Measurements on Ca2BN2Cl (orthorhombic) find a density of 2.523 g/cm³ (from X-ray cell). At the DFT-PBEsol level, Ca2BN2Cl (Pnma) shows a volumetric mass density of 2.58 g/cm^3.
According to DFT-r2SCAN, sodium rhenium oxide (NaReO3) (Fd-3m) has a volume of 13.2 A^3/atom.
According to PBEsol, fully quasi-harmonic, Pa2OsAs (R-3m) has an average linear CTE at 300 K from full quasi-harmonic PBEsol calculations of 6.8 ×10⁻⁶ K⁻¹.
According to DFT-HSE06, Ge2N2S (Cmc21) has a theoretical lowest direct bandgap of 4.00 eV, a volumetric mass density of 4.31 g/cm^3 and a formation energy ΔEcp relative to the most competing phases of 50 meV/atom.
In experiments on TlCl (Pm-3m), the smallest direct gap is 3.42 eV. At the DFT-HSE06 level, TlCl (Pm-3m) shows a theoretical lowest direct bandgap of 2.73 eV.
At the DFT-r2SCAN level, Ca4PtO6 (R-3c) shows a theoretical lowest direct bandgap of 2.89 eV.
According to DFT-HSE06, natisite-type lithium titanosilicate has a theoretical lowest direct bandgap of 5.59 eV.
According to DFT-r2SCAN, AlNaP2S6 (Fdd2) has a net spin moment of 0.00 μB per atom.
At the DFT-HSE06 level, BaO8P2Si (C2/m) shows a theoretical lowest direct bandgap of 7.45 eV, a volumetric mass density of 3.90 g/cm^3 and a formation energy ΔEcp relative to the most competing phases of -9 meV/atom.
According to DFT-r2SCAN, alpha-caesium tin bromide has an electronic contribution to the dielectric constant from r2SCAN of 6.82.
According to DFT-r2SCAN, sodium lithium magnesium silicide (NaLiMgSi) (F-43m) has a volume of 18.1 A^3/atom.
According to DFT-r2SCAN, copper nickel oxide (CuNiO2) (I41/amd) has a volume of 9.5 A^3/atom.
At the DFT-r2SCAN level, LiCdIn2P3 (I-4m2) shows a ΔHf of -0.41 eV/atom.
At the r2SCAN+U level, magnesium vanadium oxide (MgVO2) (R-3m) shows a ΔHf of -2.59 eV/atom.
According to r2SCAN+rVV10, BrHMnO (P63mc) has a ΔHf of -1.35 eV/atom.
At the r2SCAN+rVV10 level, copper nickel sulfide (Cu3Ni2S12) (P2/m) shows a volume of 16.6 A^3/atom.
Experiment gives Cr4O8Rb (C2/m) a volume of 11.02 Å³/atom (diffraction). At the DFT-PBE level, hollandite-type Cr4O8Rb shows a volume of 11.2 A^3/atom.
At the DFT-r2SCAN level, lanthanum vanadium ruthenium germanide (LaVRu4Ge3) (I4mm) shows a theoretical band gap of 0.00 eV.
At the r2SCAN+U level, NaCr2F6 (P-1) shows a ΔHf of -2.91 eV/atom.
According to DFT-HSE06, Hg2O4Si (I-42d) has a theoretical lowest direct bandgap of 4.45 eV, a volumetric mass density of 6.67 g/cm^3 and a formation energy ΔEcp relative to the most competing phases of 47 meV/atom.
According to DFT-r2SCAN, delta-Al3Pd2 has a volume of 15.9 A^3/atom.
At the DFT-r2SCAN level, copper oxide (Cu3O4) (Fm-3m) (spin polarisation off) shows a volume of 12.5 A^3/atom.
At the r2SCAN+rVV10 level, lithium technetium iodide (Li2TcI6) (P-31m) shows a volume of 32.6 A^3/atom.
At the DFT-r2SCAN level, rubidium fluoride (Rb4F7) (I23) shows a K0 of 26 GPa.
According to DFT-PBE, Ruddlesden-Popper SrLa2Al2O7 (I4/mmm) has a net spin moment of 0.00 μB per atom.
At the r2SCAN+rVV10 level, CdO7P2Rb2 (P21/c) shows a volumetric mass density of 3.73 g/cm^3, a formation energy ΔEcp relative to the most competing phases of -18 meV/atom and a cohesive energy per atom of 4.85 eV/atom.
According to DFT-r2SCAN, v_O^{0} in 4H-barium manganese trioxide has a formation energy of a vacancy of the most electronegative species of 2.53 eV and a change in net magnetic moment per vacancy of 0.00 Bohr magnetons.
At the r2SCAN+rVV10 level, beryllium manganese iodide (BeMnI) (P-3m1) shows a volume of 20.2 A^3/atom.
At the G0W0 with the Wannier-Mott model (from r2SCAN) level, NaIn4Br5 (Amm2) shows a G0W0-BSE energy of the first direct exciton of 2.61 eV.
When Li3AlP2 (Cmce) is measured, the band gap is 2.45 eV (powder, UV-Vis reflectance). According to DD-r2SCANH, lithium aluminum phosphide (Li3AlP2) (Ibam) has a theoretical band gap of 2.87 eV.
According to DFT-PBE, chromium cobalt boride (CrCoB) (Pnma) has a volume of 9.0 A^3/atom.
At the an optimally tuned hybrid with spin-orbit coupling level, cristobalite-type boron arsenate shows a theoretical band gap of 8.77 eV.